Ru<sub>6</sub>ZrP<sub>4</sub> (P-6m2) by AM05 -> DOS within ~0.4 eV of E<sub>F</sub> 0.376 states/eV per atom
RuBe<sub>2</sub> (P6<sub>3</sub>/mmc) by HSE06 -> DOS within ~0.4 eV of E<sub>F</sub> 0.445 states/eV per atom
ordered Mo<sub>0.5</sub>W<sub>0.5</sub>S<sub>3</sub> (C2/m) by HISS -> DOS within ~0.4 eV of E<sub>F</sub> 0.403 states/eV per atom, Voigt–Reuss–Hill shear modulus 59.73 GPa, Young's modulus (Voigt–Reuss–Hill average) 147.6 GPa, highest zone-center phonon frequency of the computed cell 487.6 cm-1, ν<sub>VRH</sub> 0.235, polycrystalline longitudinal sound velocity 5.755 km/s
CoMnYGe<sub>2</sub> (F222) by PBEsol+SOC -> DOS within ~0.4 eV of E<sub>F</sub> 0.761 states/eV per atom, largest absolute orbital contribution to an atom's magnetic moment 0.016 Bohr magnetons
ordered Ga<sub>2.5</sub>Al<sub>0.5</sub>NSb<sub>2</sub> (P3m1) by PBEsol -> DOS within ~0.4 eV of E<sub>F</sub> 0.165 states/eV per atom
Al<sub>3</sub>Au<sub>5</sub>PdZr<sub>3</sub> (Imm2) by LDA -> DOS within ~0.4 eV of E<sub>F</sub> 0.317 states/eV per atom
Ga<sub>2</sub>AlMn<sub>6</sub>V<sub>3</sub> (Immm) by PBEsol (remark: doubtful) -> DOS within ~0.4 eV of E<sub>F</sub> 0.696 states/eV per atom, spin polarization P close to the Fermi level -72.11 %, Voigt–Reuss–Hill shear modulus 100.9 GPa, Young's modulus (Voigt–Reuss–Hill average) 261.4 GPa, highest zone-center phonon frequency of the computed cell 391.5 cm-1, maximum site-projected spin moment 1.335 Bohr magnetons
HfZr5N6 (P-6m2) by r²SCAN-L -> DOS within ~0.4 eV of E<sub>F</sub> 0.278 states/eV per atom
NiCoRhTi (Pmmm) by r²SCAN+rVV10 -> DOS within ~0.4 eV of E<sub>F</sub> 0.591 states/eV per atom, spin polarization P close to the Fermi level -50.99 %, maximum site-projected spin moment 1.665 Bohr magnetons, excess enthalpy over a mechanical mixture of P4/mmm TiRhCo<sub>2</sub> and P4/mmm TiRhNi<sub>2</sub> -54.98 meV per atom
TiSnTe<sub>4</sub> (P2/m) by r²SCAN+D3(BJ) -> DOS within ~0.4 eV of E<sub>F</sub> 0.484 states/eV per atom, highest zone-center phonon frequency of the computed cell 240.3 cm-1
Rh<sub>3</sub>NiRu<sub>4</sub>P<sub>4</sub> (P-43m) by HSE06 (remark: doubtful) -> DOS within ~0.4 eV of E<sub>F</sub> 0.469 states/eV per atom
rock-salt ZrC (Fm-3m) by LDA -> DOS within ~0.4 eV of E<sub>F</sub> 0.158 states/eV per atom
PbSnTi<sub>6</sub> (Amm2) by BEEF-vdW -> DOS within ~0.4 eV of E<sub>F</sub> 1.268 states/eV per atom, excess enthalpy over a mechanical mixture of Cmcm Ti<sub>3</sub>Sn and Cmcm Ti<sub>3</sub>Pb 2.392 meV per atom
rutile IrO<sub>2</sub> by r2SCAN -> DOS within ~0.4 eV of E<sub>F</sub> 0.465 states/eV per atom, intraband plasma frequency ω<sub>p</sub> (isotropic average) 3.909 eV, ab-plane unscreened plasma frequency 4.232 eV, intraband plasma energy for polarisation parallel to the c axis 3.164 eV, orientationally averaged ρλ figure of merit 12.01 10⁻¹⁶ Ω m², ρ<sub>0λ</sub> within the basal plane 10.67 10⁻¹⁶ Ω m²
Mo<sub>2</sub>O<sub>3</sub> (R-3c) by MS2 -> DOS within ~0.4 eV of E<sub>F</sub> 0.168 states/eV per atom
InAl<sub>2</sub>Y<sub>6</sub>Ag<sub>3</sub> (Immm) by HSE06 -> DOS within ~0.4 eV of E<sub>F</sub> 0.491 states/eV per atom
GaZnN<sub>2</sub> (P-4m2) by LDA (VWN) -> DOS within ~0.4 eV of E<sub>F</sub> 0.484 states/eV per atom
GaZn<sub>2</sub>Rh<sub>6</sub>Hf<sub>3</sub> (Immm), at 5 GPa by TM -> DOS within ~0.4 eV of E<sub>F</sub> 0.433 states/eV per atom
MnZnO2 (P-4m2) by LDA (VWN) -> DOS within ~0.4 eV of E<sub>F</sub> 0.202 states/eV per atom, spin polarization P close to the Fermi level 90.18 %, maximum site-projected spin moment 4.171 Bohr magnetons
Cu<sub>2</sub>SrO<sub>3</sub> (Pmmn) by HSE06 -> DOS within ~0.4 eV of E<sub>F</sub> 0.224 states/eV per atom
AlGa<sub>3</sub>NSb<sub>2</sub>As (Pm) by SOGGA11 -> DOS within ~0.4 eV of E<sub>F</sub> 0.201 states/eV per atom, excess enthalpy over a mechanical mixture of Pm Ga<sub>3</sub>AlNAs<sub>3</sub> and Pm Ga<sub>3</sub>AlNSb<sub>3</sub> -4.430 meV per atom
Hf2S (P-3m1) by LDA -> DOS within ~0.4 eV of E<sub>F</sub> 0.325 states/eV per atom
Al<sub>3</sub>NiCoTi (I4/mmm) by r2SCAN (remark: doubtful: the cells may be in different spin or electronic states, so their differences needn't come from the stated change) -> DOS within ~0.4 eV of E<sub>F</sub> 0.438 states/eV per atom, excess enthalpy over a mechanical mixture of P4/mmm TiNi<sub>2</sub>Al<sub>3</sub> and P4/mmm TiCo<sub>2</sub>Al<sub>3</sub> -7.097 meV per atom
theta-MnN (I4/mmm), +2.4% biaxial strain in the (001) plane, other dimensions held by HSE06 -> DOS within ~0.4 eV of E<sub>F</sub> 0.214 states/eV per atom, highest zone-center phonon frequency of the computed cell 556.6 cm-1, maximum site-projected spin moment 3.785 Bohr magnetons, strain-induced change in total energy 16.93 meV per atom, avg. in-plane stress (+ = tension) 10.96 GPa; vs experimental value: unstrained MnN (theta-MnN, tetragonally distorted NaCl type, I4/mmm): ordered moment = 3.3 μB (for Mn, 300 K, neutron powder diffraction)